Calculated properties

Q: What does GGA-PBEsol give for rhombohedral LiAlSn2O6 (R3)?
A: The static permittivity is 12.1.

Q: What does r²SCAN give for orthorhombic LaNbO4 (Cmc21)?
A: The static permittivity is 187.6.
Experimentally, LaNbO4 (C2/c) has a static permittivity of 19.3 (powder, microwave dielectric measurement).

Q: What does GGA-PBEsol give for Pb3GeO6 (R-3) (on the lattice of Pb3SnO6) (remark: doubtful)?
A: The static permittivity is 61.0.

Q: What does GGA-PBEsol give for Na3HF2 (Immm)?
A: The static permittivity is 6.2.

Q: What does GGA-PBEsol give for LaYTl2S4 (P2/m) (+2.4% biaxial strain in the (001) plane)?
A: The static permittivity is 25.3.

Task: estimate the GGA-PBEsol result for trigonal BeCd2S3 (P3m1).
Answer: static permittivity 10.0

Task: estimate the GGA-PBEsol result for monoclinic K4Pt2Se3S (C2).
Answer: static permittivity 10.2

Q: What does GGA-PBEsol give for wolframite-type ScTaO4 (P2/c) (-3% uniaxial strain along [010])?
A: The static permittivity is 24.0.

Q: What does GGA-PBEsol give for orthorhombic HgZn3S2Se2 (Cmm2) (remark: doubtful)?
A: The static permittivity is 12.3.

Q: What does r2SCAN+D3(BJ) give for zinc-blende MgSe (+3% isotropic strain within the (001) plane)?
A: The static permittivity is 6.7.

Q: What does GGA-PBEsol give for Ga4Se3S5 (P1) (-2.4% biaxial strain in the (001) plane) (remark: doubtful)?
A: The static permittivity is 12.9.

Q: What does GGA-PBEsol give for cubic CaMgSi (F-43m) (remark: doubtful)?
A: The static permittivity is 17.4.